First-principles data

| Crystal | Space group | Case | expt. | Functional | Calculated band gap [eV] |
|---|---|---|---|---|---|
| Ti2Ba3O7 | I4/mmm, tetragonal | - | - | vdW-DF-C09 | 1.91 |
| Sr2OI2 | Ibam, orthorhombic | - | - | SCAN+rVV10 | 3.62 |
| AcSeBr | P4/nmm, tetragonal | - | - | HSE06 | 3.52 |
| HgRb2F5 | P4/mmm, tetragonal | - | - | HSE12 | 0.00 |
| La6SbPSe4 | C2/m | - | - | PBEsol | 0.00 |
| gamma-Ge3N4 | - | pressure: 10 GPa | - | B1WC | 3.50 |
| Ga5Hf3 | Pmmm, orthorhombic | - | - | HSE06 | 0.00 |
| ZrAl2O5 | Cmcm, orthorhombic | +1% (001) biaxial strain | - | GW (G₀W₀@r2SCAN) | 7.12 |
| GeSn2 | P3m1 | +3% uniaxial strain along [0001] | - | LDA | 0.00 |
| HfScN | P-6m2, hexagonal | - | - | r2SCAN | 0.00 |
| LaNaSe2 | R-3m, rhombohedral | - | - | PBEsol+D3(BJ) | 1.87 |
| SnHf3O8 | P-43m, cubic | - | - | HSE06 | 5.88 |
| Al2In3P2Sb3 | R3m, rhombohedral | +3% uniaxial deformation along [1-100], cell otherwise fixed | - | r2SCAN+rVV10 | 0.00 |
| Zr6MoTi2N3 | C2/m, monoclinic | -3% uniaxial deformation along [010], cell otherwise fixed | - | HSE06 | 0.00 |
| Cr3Si-type PtMo3 | - | - | band gap = 0 eV (A15, a metal, no gap) | SG4 | 0.00 |
| SnMnLi2Se4 | I-4, tetragonal | - | SnMnLi2Se4 (orthorhombic): band gap = 2.03 eV | HSE06 | 2.60 |
| W3Ta2Hf | Cmm2, orthorhombic | fixed TiTa2W3 cell | - | HISS+SOC | 0.00 |
| InAgTe2 | I-42d, tetragonal | - | band gap = 0.95 eV (chalcopyrite) | HSE06 | 0.99 |
| ordered CdSe0.2Te0.8 | R3m, rhombohedral | -3% (0001) biaxial strain | unstrained CdSe0.2Te0.8 (alloy, F-43m): band gap = 1.43 eV (photoluminescence) | r2SCAN0 | 2.04 |
| InAlAsBi | P2221, orthorhombic | fixed InAlAsSb cell | - | r2SCAN | 0.00 |
| GaIn5As2P4 | C2, monoclinic | - | - | HISS | 1.65 |
| Al2RuCo3 | P4mm, tetragonal | - | - | PBEsol | 0.00 |
| γ-Sr2GeSe4 | - | -1.5% (001) biaxial strain | unstrained Sr2GeSe4 (Ama2): band gap = 2.0 eV (optical) | r2SCANh | 2.66 |
| AlB2P2As | I-4m2 | +1% biaxial strain in the (001) plane | - | r2SCAN-L | 0.92 |